When PtTaZr (P4/nmm) is calculated with PET-OMat-S (machine-learned potential), the volume is 19 Å3/atom.

We ran MACE-MPA-0 (machine-learned potential) on NbPd3Zn2 (P4/mmm) and found that its modulus of rigidity (Hill average) is 61.83 GPa, its E_Hill is 163.3 GPa, its elastic stiffness constant C11 is 234.6 GPa, its elastic stiffness constant C12 is 109.6 GPa, its elastic stiffness constant C13 is 123.7 GPa and its elastic stiffness constant C33 is 188.4 GPa.

We ran GGA-PBEsol on W5Mo4 (C2/m) and found that its softest optical mode frequency at q = 0 (negative if unstable) is 95.59 cm^-1.

When AuMgZn (Pm) is calculated with GGA-PBEsol, the volume is 16 Å3/atom.

When AgHg2InSe4 (I-42m) is calculated with r2SCAN meta-GGA, the softest optical mode frequency at q = 0 (negative if unstable) is 20.32 cm^-1.

When TaIr (P4/mmm) (+1% uniaxial strain along [100]) is calculated with HSE06 hybrid DFT, the volume is 16 Å3/atom. In experiments on unstrained TaIr (Pmma), the volume is 15.47 Å³/atom (diffraction).

We ran HSE06 hybrid DFT on Ca3PtO4 (I4/mmm) and found that its computed min. direct gap is 3.961 eV.

When Ca3O9Sc4 (R3) (using the Sr3Sc4O9 cell parameters) is calculated with GGA-PBEsol (remark: without LO-TO splitting), the highest-frequency Γ mode without LO–TO splitting is 662 cm^-1.